Computed values

| compound | space group | system | functional | remark | result | measured |
|---|---|---|---|---|---|---|
| PbSi$_{3}$C$_{2}$Ge$_{2}$ | P3m1, no. 156 | - | GFN1-xTB (tight binding) | - | lowest zone-centre optic mode frequency (negative when imaginary) 46.55 cm-1 | - |
| rubidium potassium iodide RbK₅I₆ | C2/m, no. 12 | - | r²SCAN | - | electron effective mass 0.34 mₑ | - |
| CaCuS$_{2}$ | P4/mmm, no. 123 | - | GGA-PBEsol | - | formation energy per atom -1.05 eV per atom | - |
| dhcp Al | P63/mmc | - | GGA-PBE | - | volume per atom 16.5 Å³ per atom | Al (Fm-3m): volume = 16.60 Å³/atom (diffraction) |
| zinc-blende mercury selenide | - | -2.4% equibiaxial strain in (111) | GGA-PBEsol | without LO-TO splitting | highest Γ-point phonon frequency 136 cm-1 | unstrained HgSe (F-43m): highest zone-centre phonon = 132 cm⁻¹ (far-infrared reflectivity) |
| InI | - | sheet, -0.8% biaxial strain in its plane | GGA-PBE | - | ionization energy 4.59 eV | - |
| Mg$_{2}$Hg$_{2}$Se$_{3}$Te | P3m1, no. 156 | - | PET-MAD-S 1.6 (machine-learned potential) | - | volume per atom 29.7 Å³ per atom | - |
| NiSc | Pm$\bar{3}$m, no. 221 | - | GGA-PBEsol | - | Fermi-surface average of v$_{F}$ 6.184 10⁵ m/s | - |
| Mo$_{2}$Pt$_{4}$NiSi$_{5}$ | Pm, no. 6 | -1% strain applied along the [001] axis | r²SCAN | - | lattice constant a 5.490 Å; cell length b 3.442 Å; unit-cell parameter c 9.283 Å; density 11.09 g/cm3; mean nearest-neighbour (NN) spacing 2.424 Å; smallest first-neighbour distance of molybdenum 2.474 Å | - |
| WTaS$_{4}$ | P$\bar{6}$m2, no. 187 | - | LDA | - | density of electronic states g(E) within roughly 0.2 eV on either side of the Fermi level 0.383 states/eV per atom | - |
| anti-K2NiF4-type Ca$_{4}$Bi$_{2}$O | - | +3% strain applied along the [001] axis | GGA-PBEsol | - | mean lateral strain ε$_{lat}$ -0.582 % | - |
| La2ScAlO6 | R-3 | - | GGA-PBEsol | - | calculated E$_{gap}$ 4.39 eV | - |
| KLiNb2O6 | R32 | - | MS2 | - | hole eff. mass (directional harmonic avg.) 1.947 mₑ | - |
| Pb$_{2}$RuNbO$_{6}$ | I4/m, no. 87 | - | r²SCAN | doubtful: it includes the strain energy of another functional's geometry | formation energy per atom -1.77 eV per atom | - |
| SmNiFeSn$_{2}$ | I$\bar{4}$m2, no. 119 | - | MACE-MPA-0 (machine-learned potential) | - | lowest zone-centre optic mode frequency (negative when imaginary) 33.29 cm-1 | - |
| Ir3Co7 | P3m1 | +1% biaxial strain in the (0001) plane, other dimensions held | GGA-PBEsol | - | density of electronic states g(E) within roughly 0.2 eV on either side of the Fermi level 1.076 states/eV per atom; electron spin polarization in an energy window around E$_{F}$ -21.23 %; largest atomic spin magnetic moment 1.657 Bohr magnetons; strain energy 4.851 meV per atom; mean in-plane stress σ$_{∥}$ (positive = tensile) 6.558 GPa | - |
| Rb2Mg2SbBi | P4mm | +2% uniaxial strain along [001] | HSE06@PBE | - | calculated E$_{gap}$ 1.13 eV | - |
| MnP-type NiSi | Pnma | -1% biaxial strain in the (100) plane | PET-OMAD-S (machine-learned potential) | - | volume per atom 11.7 Å³ per atom | unstrained NiSi (Pnma): volume = 12.10 Å³/atom (diffraction) |
| double perovskite Cs2CuBiCl6 | Fm-3m | - | GGA-PBEsol | - | hole eff. mass (directional harmonic avg.) 0.451 mₑ | - |
| BiGaO3 | C2/m | +1.6% uniaxial strain along [001] | GGA-PBE | - | volume per atom 13.9 Å³ per atom | - |
| In4NPAs2 | P1 | - | WC | doubtful: it includes the strain energy of another functional's geometry | total energy minus that of the Pm configuration in which 62% of pairs are unlike 4.767 meV per atom | - |
| Mn$_{5}$Si$_{3}$ | P6$_{3}$/mcm, no. 193 | in the unit cell of Nb$_{5}$Si$_{3}$ | GGA-PBEsol | - | electron spin polarization in an energy window around E$_{F}$ -27.06 %; largest atomic spin magnetic moment 3.091 Bohr magnetons | - |
| InSbTe$_{3}$ | R3m, no. 160 | - | rev-vdW-DF2 | - | calculated E$_{gap}$ 0.00 eV | - |
| Ba3Zr2O7 | I4/mmm | - | HSE | - | calculated min. direct gap 4.809 eV | - |